DFT results

YSc2GaN4 in Cmmm, orthorhombic ((001) in-plane biaxial strain of -2.4%) was studied in DFT (PBEsol) (remark: without LO-TO splitting), where its highest-frequency Γ mode without LO–TO splitting equals 632 1/cm.
KYS2 in R-3m (+1% biaxial strain in the (11-20) plane) was studied in WC, where its calculated band gap equals 2.23 eV. As measured, KYS2 (R-3m) has a band gap of 4.01 eV (doped, band edge in photoluminescence excitation).
Within DFT (r2SCAN), AlBAs2 in P-4m2, tetragonal ((001) in-plane biaxial strain of -1%) is found to have a V/N of 17.9 A^3/atom.
Within PET-OMAD-S (machine-learned potential), K2PbSe2 in P-3m1, trigonal (remark: without LO-TO splitting) is found to have a highest-frequency Γ mode without LO–TO splitting of 163 1/cm.
Zr3TiBi2P2 in P3m1, trigonal was studied in DFT (r2SCAN), where its density of states within about 0.2 eV of the Fermi energy equals 0.308 states/eV per atom.
Within r2SCAN+SOC, TaMnTe4 in P2/m, monoclinic is found to have a density of states within about 0.2 eV of the Fermi energy of 0.406 states/eV per atom, a maximum spin magnetic moment on a single atom of 3.895 μ_B and a maximum absolute site-resolved orbital moment m_orb of 0.039 μ_B.
Within DFT (r2SCAN), InAl3P3As in P3m1 is found to have a lowest optical phonon frequency at Γ (imaginary shown as negative) of 58.48 1/cm, a relative permittivity εr (electronic contribution, averaged over directions) of 8.002, a zero-frequency electronic refractive index (directional average) of 2.829 and a double refraction (ne − no) of 0.078.
Sc2MnFeAu8 in I4/mmm, tetragonal was studied in optB86b-vdW+SOC, where its calculated band gap equals 0.00 eV.
Within hybrid DFT (HSE06), BaCaZn2Pb2 in P-3m1, trigonal is found to have a density of states within about 0.2 eV of the Fermi energy of 0.148 states/eV per atom, a Hill shear modulus of 25.80 GPa, an aggregate Young's modulus Y (VRH) of 62.23 GPa, a C11 of 89.28 GPa, a C12 of 21.52 GPa and a C13 of 21.90 GPa.
Zn2SnSe4 in I-4, tetragonal (under 1.5 GPa) was studied in DFT (r2SCAN), where its V/N equals 24.8 A^3/atom.
Within hybrid DFT (HSE06), BaAu3B2 in P6/mmm, hexagonal (remark: doubtful: it includes the strain energy of another functional's geometry) is found to have a ΔEf of 0.25 eV per atom.
Within PET-MAD-S 1.6 (machine-learned potential), SrYF5 in P-1, triclinic is found to have a bulk modulus K of 52 GPa.
Within HSE06+D3(BJ), Ga2Al2Te5S in Cm, monoclinic is found to have a hole effective mass (harmonic mean over directions) of 0.374 m0, a Hill shear modulus of 20.05 GPa, an aggregate Young's modulus Y (VRH) of 51.29 GPa and a VRH Poisson's ratio of 0.279.
Within HSE12s, Ti2Ni in I4/mcm is found to have a lowest optical phonon frequency at Γ (imaginary shown as negative) of 125.7 1/cm.
Ba3Be3As2PH3 in R3, rhombohedral was studied in DFT (LDA), where its hole effective mass (harmonic mean over directions) equals 1.956 m0 and its mixing energy relative to BaBePH and BaBeAsH in the P3m1 structure equals -0.193 meV atom⁻¹.
OsPt5 in Cmmm, orthorhombic was studied in DFT (PBEsol), where its density of states within about 0.2 eV of the Fermi energy equals 1.292 states/eV per atom, its Hill shear modulus equals 112.4 GPa, its aggregate Young's modulus Y (VRH) equals 300.4 GPa, its VRH Poisson's ratio equals 0.337, its longitudinal wave speed cL in a polycrystal equals 4.583 km s⁻¹ and its aggregate shear-wave velocity VS equals 2.273 km s⁻¹.
Within r2SCAN+D3(BJ)-ATM, aluminum tetraoxycarbide in Cmc21, orthorhombic (uniaxially strained by +2% along [010]) is found to have a lowest optical phonon frequency at Γ (imaginary shown as negative) of 155.5 1/cm, a relative permittivity εr (electronic contribution, averaged over directions) of 3.132 and a zero-frequency electronic refractive index (directional average) of 1.770. In experiments on unstrained Al4CO4 (orthorhombic), the refractive index is 2.01 (at 589 nm, greatest principal value).
Within DFT (PBEsol), Ir5Si in Cmmm, orthorhombic is found to have a θD^el of 378.4 K.
cubic lithium antimonide was studied in RPA@r2SCAN (remark: doubtful: it includes the strain energy of another functional's geometry), where its ΔEf equals -0.74 eV per atom.
Within SCAN+rVV10, LiS8 in C2, monoclinic is found to have a ΔEf of -0.21 eV per atom.
TaZr2W2Mo in Amm2 was studied in PET-OMAD-S (machine-learned potential), where its lowest optical phonon frequency at Γ (imaginary shown as negative) equals 94.29 1/cm.
Ti2NP in P63/mmc, hexagonal was studied in DFT (r2SCAN), where its V/N equals 12.1 A^3/atom.
Sc3BiSeTe5 in Cm, monoclinic ((100) in-plane biaxial strain of +1%) was studied in r2SCAN+rVV10 (remark: without LO-TO splitting), where its highest-frequency Γ mode without LO–TO splitting equals 254 1/cm.
ordered Mg0.25Hg0.75S in I-42m, tetragonal was studied in MACE-MPA-0 (machine-learned potential), where its V/N equals 26.1 A^3/atom.